Simulation summary

DFT (PBE) predicts that a neutral Y antisite on the Cu site in cubic Y₃ScCu₄ (Im3̄m) (simulation box of 32 atoms) has an electronic density of states near the Fermi level (within about 0.4 eV) of 0.855 states/eV per atom.
rev-vdW-DF2 predicts that a 2D sheet of skippenite (Bi₂Se₂Te) (R3̄m) (thickness of 3 layers) has an energy of cleavage of 0.40 J m-2.
DFT (PBEsol) gives MnVCS (P3m1) a formation enthalpy of -0.37 eV/atom.
PBE+D3 predicts that the (111) surface of cubic copper (Fm3̄m) (film thickness 16.5 Å) has a work function Φ of 4.83 eV. As measured, it has a work function of 4.85 eV ((111) face).
DFT (PBEsol) predicts that the (110) surface of tetragonal ordered InP₀.₅As₀.₅ (I4̄2d) (film thickness 4.3 Å) has an ionization energy of 5.25 eV.
bond-order (force field) predicts that CdZn4Te5 (R3m) has a K0 of 50 GPa.
DFT (r2SCAN) gives the (110) surface of cubic LiRh₂As (Fm3̄m) (film thickness 4.1 Å) a γ_surf of 1.15 J m-2.
DFT (r2SCAN) predicts that the (010) surface of orthorhombic YScInN₃ (Imm2) (film thickness 7.0 Å) has an ionization energy of 3.95 eV.
DFT (r2SCAN) gives a 2D sheet of monoclinic Pb₃SnO₄ (Pm) (1-layer slab) (remark: doubtful) an ionization energy of 5.19 eV.
PET-OMat-S (machine-learned potential) predicts that monoclinic ordered Sr₀.₅Ca₀.₅Zn₂P₂ (C2/m) has an atomic volume of 20.2 Å³ per atom.
DFT (PBE) gives monoclinic ordered GaAs₀.₅P₀.₅ (Cm) a computed electronic band gap of 1.01 eV. Measurements on GaAs0.5P0.5 (alloy, F-43m) find a band gap of 2.0 eV (300 K).
DFT (PBE) gives cubic ordered Ba₀.₇₅Ca₀.₂₅TiO₃ (Im3̄m) an electron effective mass m* of 0.59 m0.